DFT results

crystal & symmetry & lab value & theory & remark & net moment [μB/atom] \\
\hline
Nb$_3$NiS$_6$ & P6$_3$22, hexagonal & - & r2SCAN & - & 0.00 \\
EuPtTe$_5$Ti & P$\bar{1}$, triclinic & - & r2SCAN & the magnetic order is undecided & 0.88 \\
B$_2$O$_6$RhY & R$\bar{3}$, rhombohedral & - & r2SCAN & - & 0.00 \\
F$_7$PdScZn & P2$_1$/c, monoclinic & - & r2SCAN & - & 0.00 \\
Au$_4$Cu$_2$La & R$\bar{3}$m, rhombohedral & - & r2SCAN & - & 0.00 \\
Li$_2$N$_5$TaZr$_2$ & C2, monoclinic & - & r2SCAN & - & 0.00 \\
MgTi4Mn2 & R-3m & - & r2SCAN & - & 0.00 \\
F$_4$Rh$_3$ & Cmmm, orthorhombic & - & r2SCAN & - & 0.00 \\
GaIn$_2$NiO$_6$ & P$\bar{6}$m2, hexagonal & - & r2SCAN & - & 0.00 \\
Zn2MnWS6 & C2 & - & r2SCAN+rVV10 & - & 0.00 \\
Mo3Ga2B4 & Pmmm & - & r2SCAN & - & 0.00 \\
Ge$_2$Sc$_2$Te$_5$ & R$\bar{3}$m, rhombohedral & - & r2SCAN+rVV10 & - & 0.00 \\
Cr$_2$Se$_5$Si & P2$_1$/m, monoclinic & - & r2SCAN+rVV10 & the magnetic order is undecided & 0.00 \\
Co$_2$O$_6$Sr$_3$ & Ccce, orthorhombic & Co2O6Sr3 (R-3c): saturation moment per atom 0.4091 μB (powder, in a saturating field, SQUID magnetometry) & r2SCAN+U & - & 0.00 \\
BCo$_2$PSe$_6$ & P1, triclinic & - & r2SCAN+rVV10 & - & 0.00 \\
O$_4$RuZr & I4$_1$md, tetragonal & - & r2SCAN & - & 0.00 \\
Bi$_3$Ni$_3$Ti$_2$ & P4/m, tetragonal & - & r2SCAN+rVV10 & - & 0.00 \\
As$_4$Ba$_2$Fe$_3$Ir & C222, orthorhombic & - & PBEsol & - & 0.00 \\
La2PtO5 & P21 & - & r2SCAN & - & 0.00 \\
AuCd$_2$S$_4$Sb & P$\bar{3}$m1, trigonal & - & r2SCAN & - & 0.00 \\
Tl2Ba2GeSe5 & Immm & - & r2SCAN & - & 0.00 \\
AgF$_2$ & Cmce, orthorhombic & - & r2SCAN & - & 0.00 \\
Y2ZrGeTe6 & Cm & - & r2SCAN+rVV10 & - & 0.00 \\
NbSbThZr & P2$_1$/m, monoclinic & - & r2SCAN & - & 0.00 \\
Ca$_3$O$_5$Ru & P$\bar{1}$, triclinic & - & r2SCAN & the magnetic order is undecided & 0.22 \\
Ni$_3$PdSb$_3$ & P2$_1$/m, monoclinic & - & r2SCAN+rVV10 & - & 0.00 \\
Fe$_2$PdRu & Fm$\bar{3}$m, cubic & - & r2SCAN & - & 0.00 \\
CaSn$_3$Te$_4$ & Pm$\bar{3}$m, cubic & - & r2SCAN+rVV10 & - & 0.00 \\
Ag$_4$Au$_3$Ca$_3$ & P2$_1$/m, monoclinic & - & r2SCAN & - & 0.00 \\
Ga$_2$GeO$_5$ & C2/c, monoclinic & - & r2SCAN & - & 0.00 \\
RbNa2P & Fm-3m & - & LAK & - & 0.00 \\
GeS$_5$V$_2$ & P$\bar{1}$, triclinic & - & r2SCAN+rVV10 & the magnetic order is undecided & 0.25 \\